DFT results

According to r2SCAN, ZnAl₂SnN₄ (I-4) has an E_form of -0.85 eV atom⁻¹.

At the r2SCAN level, TaPd₅ (P2/m) shows a V/N of 15.2 Å3/atom.

At the r2SCAN-L level, Mg4IrRhGe2 (P-6m2) shows a V/N of 17.3 Å3/atom.

According to PBEsol, NaICl₂ (C2/c) (biaxial ε∥ = -1%, (001) plane) (remark: without LO-TO splitting) has a maximum zone-center phonon frequency (no LO-TO splitting) of 264 cm^-1.

According to r2SCAN+D3(BJ), HfZrTiS₆ (P3m1) (uniaxial strain ε = +0.75% along [11-20]) (remark: doubtful) has a min. optical phonon freq. at Γ (imag. as negative) of 22.83 cm^-1.

According to PBE0, ordered Sc₀.₂₅Ga₀.₅Al₀.₂₅N (P-42m) (biaxial ε∥ = -2.4%, (100) plane) has a calculated band gap of 4.60 eV.

At the PBEsol level, PbSi7C2Ge6 (Imm2) shows a compression modulus of 72 GPa.

According to PBEsol, CsNa2ScP2O8 (P-3m1) has a V/N of 13.6 Å3/atom.

According to r2SCAN+D3(BJ), lithium fluorosulfonate (C2/m) ((001) plane strained biaxially by +1.5%, remaining dimensions unchanged) has a nearest-neighbor distance averaged over all atoms of 1.541 angstrom, a shortest F–X distance (X in the first shell) of 1.573 angstrom and a maximum distance from F to its first-shell neighbors of 1.573 angstrom.

At the MACE-MPA-0 (machine-learned potential) level, ScInW₂O₈ (P-3m1) (at p = 2 GPa) shows a V/N of 18.2 Å3/atom.

According to PBEsol, Co₂Fe₃ (C2/m) (biaxial ε∥ = +2.4%, (001) plane) (remark: without LO-TO splitting) has a maximum zone-center phonon frequency (no LO-TO splitting) of 278 cm^-1.

At the HSE06 level, Co2Ga2Ge (P-3m1) shows a compression modulus of 169 GPa.

According to r2SCAN+D3(BJ), barium hexafluorosilicate (Fm-3m) ((001) plane strained biaxially by +4.5%, remaining dimensions unchanged) has a total (electronic + ionic) dielectric constant of 6.1.

According to PBEsol, LiSbTe₂ (R-3m) (remark: without LO-TO splitting) has a maximum zone-center phonon frequency (no LO-TO splitting) of 218 cm^-1.

At the r2SCAN level, YNiAl₂ (P4/mmm) shows a density of 4.733 g/cm3, a nearest-neighbor distance averaged over all atoms of 2.835 angstrom, a mean nearest-neighbour (NN) distance of yttrium for a coordination number of 8 of 2.906 angstrom and a mean nearest-neighbour (NN) distance of nickel for a coordination number of 8 of 2.906 angstrom.

At the LDA level, CuCdGaSe₃ (Cm) shows a calculated band gap of 0.00 eV.

At the PBEsol level, Y2Ni2Te (P-6m2) shows a min. optical phonon freq. at Γ (imag. as negative) of 86.38 cm^-1, a phonon-limited basal-plane resistivity at 300 K of 69.63 μΩ cm, a c-axis electron-phonon resistivity at 300 K of 180.0 μΩ cm, an electron-phonon mass enhancement parameter λ of 0.641 and an electronic mean free path at T = 300 K of 1.952 nm.

According to LDA, B1 lead selenide (biaxial ε∥ = +1.2%, (110) plane) has a V/N of 28.0 Å3/atom. In experiments on unstrained PbSe (Fm-3m), the volume is 28.67 Å³/atom (298 K, diffraction).

At the AM05 level, ordered Hg₀.₅Cd₀.₅Se (Pmc2₁) shows a calculated band gap of 0.00 eV.

At the PET-OMat-S (machine-learned potential) level, LuScB₂O₆ (R-3) (uniaxial strain ε = -0.5% along [0001]) shows a V/N of 10.8 Å3/atom.

According to PBEsol, lithium indium oxide (R-3m) (remark: doubtful) has a harmonic average of the effective mass of holes over crystal directions of 1.117 mₑ.

According to HSE06, NaIrSe2 (R-3m) (remark: without LO-TO splitting) has a maximum zone-center phonon frequency (no LO-TO splitting) of 229 cm^-1.

At the rev-vdW-DF2 level, Mo2Rh (Fd-3m) shows an E_form of 0.22 eV atom⁻¹.

According to HSE12s, AuZn₃ (P6₃/mmc) has a V/N of 15.4 Å3/atom. As measured, AuZn3 (Pm-3n) has a volume of 15.43 Å³/atom (diffraction).

According to N12, zirconium germanate (Cmmm) has a speed of sound (shear waves, polycrystal) of 4.402 km/s and a θD^el of 658.1 K.

According to SCAN0, lithium metatitanate (Cmmm) (constrained to the Li₂ZrO₃ lattice) has a calculated band gap of 4.17 eV.

At the PET-OMat-S (machine-learned potential) level, Zr₃CoAu₅Al₃ (Imm2) (remark: without LO-TO splitting) shows a maximum zone-center phonon frequency (no LO-TO splitting) of 258 cm^-1.

According to LDA, PtNiAgAl3 (P4mm) (on the lattice of PtNiCuAl3) has a calculated band gap of 0.00 eV.

According to SevenNet-l3i5 (machine-learned potential), LaY3 (P-6m2) has a compression modulus of 36 GPa.

At the r2SCAN level, RbKLiRhH₆ (P3m1) shows an E_form of -0.47 eV atom⁻¹.

At the PET-OMat-S (machine-learned potential) level, NaAlSbH (P6₃mc) shows an E_form of -0.27 eV atom⁻¹.

According to r2SCAN, BaBeGeO₄ (Cm) (remark: without LO-TO splitting) has a maximum zone-center phonon frequency (no LO-TO splitting) of 886 cm^-1.